Computed values

cubic Ag2O (Pn-3m), (111) surface, 10.9 Å film by WC => ionization potential 5.02 eV
B12AsP (R3m, rhombohedral), neutral boron vacancy (site 3 of 4), 56-atom cell, μ_i = μ_i(pure element) by DFT-PBEsol => formation energy 5.05 eV
NbTi4N5 (C2/m, monoclinic), neutral titanium vacancy (site 1 of 2), 30-atom cell, μ_i = μ_i(pure element) by PET-MAD-S 1.6 (machine-learned potential) => formation energy 2.85 eV
CdZn3O4 (P3m1) by HSE06@PBE => computed band gap 1.68 eV; vs experimental value: CdZn3O4 (alloy, P63mc): band gap 2.46 eV (film, near-band-edge luminescence)
ZnMgO2 (11-20) surface (R-3m, rhombohedral), film thickness 4.5 Å by DFT-PBE (remark: doubtful: it includes the strain energy of another functional's geometry) => E_surf 1.88 J m-2
C54 titanium digermanide (Fddd, orthorhombic) by DFT-r2SCAN => electronic density of states near the Fermi level (within about 0.2 eV) 0.335 states/eV per atom
β-tin-type indium antimonide (100) surface (I-4m2, tetragonal), film thickness 5.8 Å by DFT (LDA) => computed band gap 0.00 eV; vs experimental value: bulk InSb (ZnS type, F-43m): band gap 0.17 eV (298 K)
molybdenum mononitride (MoN) (P63/mmc, hexagonal), (11-20)-oriented surface, film thickness 7.1 Å by DFT (LDA) => electronic density of states near the Fermi level (within about 0.2 eV) 0.594 states/eV per atom
L10 PtNi (110) surface, film thickness 9.5 Å by DFT-r2SCAN => work function Φ 5.25 eV
W2GeSi3 (010) surface (Amm2, orthorhombic), film thickness 9.1 Å by DFT-PBE (remark: doubtful) => electronic density of states near the Fermi level (within about 0.2 eV) 0.490 states/eV per atom
AlScLa2O6 (R-3, rhombohedral) by DFT-PBE (remark: doubtful) => electron effective mass 2.65 m_0
zinc silicon arsenide (ZnSiAs2) (R3m, rhombohedral) by DFT-PBE => electronic density of states near the Fermi level (within about 0.4 eV) 0.174 states/eV per atom
silver tetrafluoroaurate (AgAuF4) (I4/mcm, tetragonal), silver-site zinc, sublattice concentration 1/4 by DFT (LDA) => lattice parameter along the a axis 5.445 Å, lattice constant c 10.43 Å, avg. dopant–NN distance (8 neighbors) 2.163 Å, relative change in volume per atom -4.244 %
Ga3PAs2 (010) surface (Imm2, orthorhombic), film thickness 18.0 Å by DFT-PBE => electron affinity (EA) 4.01 eV
Sn2MgBr6 (P-31m, trigonal) by LDA+SOC => electron effective mass 0.33 m_0
HfZrSe6, sheet by DFT-PBEsol (remark: doubtful) => ionization potential 5.16 eV
A15 SnTa3, tantalum-site hafnium, 16.7% Hf doping by LAK (remark: doubtful: the average over energy may be far from the value at the Fermi level itself, and can even change the other way) => electronic density of states near the Fermi level (within about 0.4 eV) 0.966 states/eV per atom
Al4WTi (010) surface (Amm2, orthorhombic), film thickness 5.7 Å by DFT-PBEsol => average nearest-neighbor distance 2.680 Å, slab thickness between the outermost nuclei 4.121 Å, closest atom–atom distance 2.565 Å
SnGe7 (Amm2, orthorhombic), neutral germanium vacancy (site 5 of 5), 32 atoms per supercell by DFT-r2SCAN => electronic density of states near the Fermi level (within about 0.4 eV) 0.172 states/eV per atom
Al2Cu (P-3m1), (10-10) surface, 14.7 Å film by PBEsol+D3 => work function Φ 4.25 eV
GaAlCdSe4 (C2, monoclinic) by DFT-PBE (remark: doubtful: it includes the strain energy of another functional's geometry) => ΔE_mix vs. I-4 CdGa2Se4 and I-4 CdAl2Se4 0.410 meV/atom
C11b AlCr2 (110) surface, film thickness 4.1 Å by SevenNet-l3i5 (machine-learned potential) => E_surf 2.39 J m-2
molybdenum tetraboride (MoB4) (Immm, orthorhombic), (110)-oriented surface, film thickness 5.1 Å by PET-OMat-S (machine-learned potential) => E_surf 1.69 J m-2
Ti2ZrN3 (P-3m1, trigonal) by DFT-PBEsol => average volume per atom 10.1 A^3/atom